Simulation summary

MoZn3 (Pm-3m)
functional: PBEsol
energy of formation: -0.06 eV/atom

Cs2BiSb (P2_12_12_1)
functional: r2SCAN
energy of formation: -0.57 eV/atom

BaPt2Au (R-3m)
functional: r2SCAN
energy of formation: -0.64 eV/atom

BWO (Aea2)
functional: HSE06
energy of formation: -1.65 eV/atom
measured: Bi2WO6 (Pca21): formation enthalpy = -1.659 eV/atom (oxide-melt solution calorimetry)

Pd2BeSi (P2_1)
functional: r2SCAN
energy of formation: -0.54 eV/atom

Zn3SbI3 (Pmn2_1)
functional: r2SCAN
energy of formation: -0.38 eV/atom

NH4Al6(C3H6ON5)F20·H2O (P1)
functional: r2SCAN+rVV10
energy of formation: -2.27 eV/atom

Pr2NpO4Se (R-3m)
functional: r2SCAN+U
energy of formation: -3.42 eV/atom

ZrPdPt2 (Cmcm)
functional: r2SCAN
energy of formation: -1.06 eV/atom

Cs2Co2PtTe6 (P2_1/c)
functional: PBEsol
energy of formation: -0.46 eV/atom

Pd2TiO6 (P4_2/mnm)
functional: r2SCAN
energy of formation: -1.38 eV/atom

NiSc4N3 (P4/mmm)
functional: r2SCAN
energy of formation: -1.66 eV/atom

(NH4)2Pb2BiTe3F3 (R3m)
functional: optB86b-vdW
energy of formation: -0.82 eV/atom

NbMo2 (I4/mmm)
functional: r2SCAN
energy of formation: -0.12 eV/atom

SrSn2As2 (R-3m)
functional: r2SCAN
energy of formation: -0.63 eV/atom

MoTe3O9 (P31c)
functional: r2SCAN+rVV10
energy of formation: -1.42 eV/atom

CaY4ReIr2AlH24 (R3m)
functional: r2SCAN
energy of formation: -0.53 eV/atom

Sr2AlTaN4 (I-4)
functional: HSE06
energy of formation: -1.18 eV/atom

Tl4PdI6 (P4/mnc)
functional: r2SCAN+rVV10
energy of formation: -0.55 eV/atom

La2Cu2O5 (P4_2/m)
functional: r2SCAN+U
energy of formation: -2.45 eV/atom

LaSbS3 (P2_1/c)
functional: r2SCANh
energy of formation: -1.43 eV/atom

Sb2Se3 (P-3m1)
functional: r2SCAN+rVV10
energy of formation: -0.27 eV/atom
measured: Sb2Se3 (Pnma): formation enthalpy = -30.5 kcal/mol (298 K, high-temperature calorimetry)

Mn15WO32 (Fmmm)
functional: r2SCAN+U
energy of formation: -1.87 eV/atom

Fe3Co2Sn (P-3m1)
functional: r2SCAN
energy of formation: -0.03 eV/atom